Calculated properties

When a two-dimensional crystal of BiSbSe3 (-2% biaxial strain in its plane) is calculated with r2SCAN (remark: doubtful), the electron affinity is 4.60 eV.
When PbTi2HfO6 in R32 is calculated with vdW-DF-cx, the density of states within about 0.2 eV of the Fermi level is 0.475 states/eV per atom, the spin polarisation near the Fermi level is 41.23 % and the largest spin moment on one atom is 0.623 μB.
When h-BN in P63/mmc (-1% biaxial strain in the (0001) plane) is calculated with LDA, the mean electron mass is 0.50 electron masses.
We ran PBEsol on monoclinic MgO3Zn2 in C2/m, No. 12 (+1.6% uniaxial strain along [100]) and found that its lattice constant a is 15.87 Å, its lattice constant b is 3.009 Å, its lattice constant c is 5.180 Å, its density is 5.803 g/cm³, its mean distance to the nearest neighbour is 2.107 Å and its shortest distance from Mg to its first shell of neighbours is 2.098 Å.
We ran PBEsol on Ba2MnVO6 in Pmm2 and found that its lattice constant a is 3.915 Å, its lattice constant b is 7.719 Å, its lattice constant c is 3.993 Å, its density is 6.559 g/cm³ and its mean distance to the nearest neighbour is 2.050 Å.
We ran PBEsol on B8 BaO (-2.4% uniaxial strain along [1-100], other dimensions held) (remark: doubtful) and found that its hole mass (harmonic mean over directions) is 1.082 m_e.
When rhombohedral LiNO3 in R-3c, No. 167 (+1.5% uniaxial strain along [11-20]) is calculated with HSE06@PBE, the computed band gap is 5.22 eV.
When monoclinic Mo3N4W in C2/m, No. 12 (+3% uniaxial strain along [010]) is calculated with PET-OMat-S (machine-learned potential), the energy relative to the unstrained cell is 10.68 meV/atom and the uniaxial stress, positive in tension is 10.89 GPa.
When tetragonal HfO4V in P-4m2, No. 115 is calculated with LDA, the energy of formation is -3.07 eV per atom.
When Cu6Hg3As4S12 in R3 (-3% uniaxial strain along [0001]) is calculated with PBEsol, the volume is 19.6 Å³ per atom. In the lab, unstrained Cu6Hg3As4S12 (R3) shows a volume of 20.31 Å³/atom (diffraction).
When orthorhombic N8Si6Sr in Imm2, No. 44 (+1.5% shear strain between [001] and [100]) is calculated with PBEsol (remark: doubtful), the mean electron mass is 1.33 electron masses.
We ran PBE on WC-type NW and found that its volume is 10.3 Å³ per atom. When it is measured, the volume is 10.23 Å³/atom (diffraction).
We ran HSEsol on a two-dimensional crystal of STeTi (remark: doubtful: this k-mesh is coarse for a metal) and found that its work function is 4.87 eV.
We ran r2SCAN on GaSBr in Pmmn (on the lattice of CrSBr) and found that its computed band gap is 1.40 eV.
When ilmenite-type MnO3Ti (-1.5% biaxial strain in the (0001) plane) is calculated with PBEsol, the net moment is 0.00 μB per atom.
We ran Tersoff (force field) on hexagonal GaN (at 2.5 GPa) and found that its lowest optical phonon at the zone centre (negative if imaginary) is 153.1 cm⁻¹.
When a two-dimensional crystal of STe7W4 is calculated with PBE, the work function is 4.35 eV.
When tetragonal O3PbTi (+1.2% biaxial strain in the (100) plane) is calculated with revPBE, the computed band gap is 2.07 eV.
When TlI-type ClTl is calculated with HSE03, the computed smallest direct gap is 3.220 eV. Experiment gives ClTl (Pm-3m) a smallest direct gap of 3.42 eV.
We ran PBEsol on tetragonal Al6CoCu2Mn3 in P4/mmm, No. 123 (at 20 GPa) and found that its net moment is 0.41 μB per atom.
We ran rev-vdW-DF2 on orthorhombic AgNb in Pmma, No. 51 and found that its density of states within about 0.2 eV of the Fermi level is 0.639 states/eV per atom and its mean Fermi velocity is 4.548 10⁵ m/s.
We ran r2SCAN on L12 NbRu3 (-2.4% biaxial strain in the (001) plane, other dimensions held) and found that its lowest optical phonon at the zone centre (negative if imaginary) is 155.5 cm⁻¹.
We ran PBEsol on Cu2Te in F-43m and found that its volume is 17.6 Å³ per atom.
When In2Al4N5P in P3m1 is calculated with PET-MAD-S 1.6 (machine-learned potential), the lowest optical phonon at the zone centre (negative if imaginary) is 47.98 cm⁻¹.